| Formula | Space group | System | Functional | Result | measured |
|---|---|---|---|---|---|
| YAl2Si2 | No. 123 | - | DFT-r2SCAN | crystal density 3.67 g cm⁻³; E_compound − E_competing phases 111 meV/atom; cohesive energy 4.43 eV/atom; D(EF) 0.43 per eV per atom | - |
| VMoCr2Ge | No. 160 | no spin | DFT-r2SCAN | bulk modulus B 237 GPa | - |
| TlPF6 | Pa-3 | - | a fit to the RPA's screening (on r2SCAN's bands) | range-separation parameter μ 1.36 Å⁻¹ | - |
| Sr3Cu4As4 | No. 71 | - | DFT-r2SCAN | crystal density 6.24 g cm⁻³; E_compound − E_competing phases 89 meV/atom; cohesive energy 3.65 eV/atom; D(EF) 0.138 per eV per atom | - |
| KTl2ScF6 | No. 148 | - | DFT-HSE06 | theoretical smallest direct gap 5.90 eV | - |
| CsBF4 | No. 125 | - | r2SCAN0 | V/N 17.6 Å³/atom | CsBF4 (Pnma): volume 18.14 Å³/atom (diffraction) |
| VWN2 | No. 194 | - | DFT-r2SCAN | bulk modulus B 293 GPa | - |
| cubic SrF2 | Fm-3m | - | DFT-HSE06 | V/N 16.4 Å³/atom | volume 15.54 Å³/atom (diffraction) |
| LiTlS2 | I-42d | - | an optimally tuned hybrid with spin-orbit coupling | theoretical bandgap 2.60 eV | - |
| CsAgMgI4 | I222 | - | r2SCAN+rVV10 | V/N 43.0 Å³/atom | - |
| NaH4BO4 | No. 9 | - | r2SCAN+rVV10 | crystal density 2.05 g cm⁻³; E_compound − E_competing phases 20 meV/atom; cohesive energy 4.45 eV/atom | NaH4BO4 (triclinic, P-1): density 1.909 g/cm³ (specific gravity) |
| NaLuCl4 | No. 13 | - | DFT-PBE | formation energy -2.14 eV/atom | - |
| NbN | No. 221 | - | DFT-r2SCAN | formation energy -0.73 eV/atom | NbN (ε, hexagonal, P63/mmc): formation enthalpy -234 kJ/mol |
| CaLaRe4Si4C2 | No. 123 | - | DFT-r2SCAN | formation energy -0.35 eV/atom | - |
| PtGeSe | No. 29 | - | r2SCAN+rVV10 | bulk modulus B 140 GPa | - |
| Hf6Pd3Au4Sn7 | No. 146 | - | DFT-r2SCAN | crystal density 11.04 g cm⁻³; E_compound − E_competing phases 1 meV/atom; cohesive energy 4.93 eV/atom | - |
| Hg3Al2Br8 | No. 2 | - | r2SCAN+D4 | crystal density 4.86 g cm⁻³; E_compound − E_competing phases 8 meV/atom | - |
| ZnSc2S4 thiospinel | - | - | an optimally tuned hybrid (PBE-based, with a spin-orbit correction) | theoretical Eg,dir − Eg,fund (OT hybrid functional) 0.00 eV | - |
| CdSb6S8I4 | No. 2 | - | DFT-HSE06 | theoretical bandgap 2.14 eV | - |
| Pb2ThGe2O8 | P3 | - | DFT-HSE06 | theoretical bandgap 3.80 eV | - |
| gittinsite (CaZrSi2O7) | - | - | DFT-PBE | crystal density 3.55 g cm⁻³; E_compound − E_competing phases 0 meV/atom; cohesive energy 6.62 eV/atom | density 3.62 g/cm³ (gittinsite, calculated from X-ray cell) |
| LiBe3AlO5 | No. 186 | - | DFT-r2SCAN | V/N 7.3 Å³/atom | - |
| K2MgBeP2 | Ibam | - | DFT-r2SCAN | formation energy -0.62 eV/atom | - |
| AgIrO3 | No. 227 | - | DFT-r2SCAN | V/N 12.7 Å³/atom | - |